Within DFT (PBEsol), Zr2CAs (R3m, No. 160) (remark: without LO-TO splitting) is found to have a highest zone-center phonon frequency of 521 cm⁻¹.
As measured, MoS2 (P63/mmc) has a highest zone-centre phonon of 470 cm⁻¹ (300 K, infrared reflectivity). molybdenum disulfide (MoS2) (P42/mnm, No. 136) was studied in DFT (r2SCAN) (remark: without LO-TO splitting), where its highest zone-center phonon frequency equals 468 cm⁻¹.
Within DFT (PBEsol), ScV3O6 (R3, No. 146) (remark: without LO-TO splitting) is found to have a highest zone-center phonon frequency of 568 cm⁻¹.
Within DFT (PBEsol), SrCa2LaRu (P4/mmm) (remark: without LO-TO splitting) is found to have a highest zone-center phonon frequency of 191 cm⁻¹.
Cd3HgS2Se2 (R3m) (+3.38% shear strain between [0001] and [11-20]) was studied in PET-OMat-S (machine-learned potential) (remark: without LO-TO splitting), where its highest zone-center phonon frequency equals 262 cm⁻¹.
Sc3NiCu2 (P4/mmm) was studied in PET-OMat-S (machine-learned potential) (remark: without LO-TO splitting), where its highest zone-center phonon frequency equals 238 cm⁻¹.
Within DFT (PBEsol), ScZrW4 (F-43m, No. 216) ((111) biaxial strain, ε∥ = -2.25%, ε⊥ = 0) (remark: without LO-TO splitting) is found to have a highest zone-center phonon frequency of 289 cm⁻¹.
niobium diphosphide (NbP2) (C2/m, No. 12) (ε_biax = -1% in the (001) plane) was studied in DFT (PBEsol) (remark: without LO-TO splitting), where its highest zone-center phonon frequency equals 442 cm⁻¹.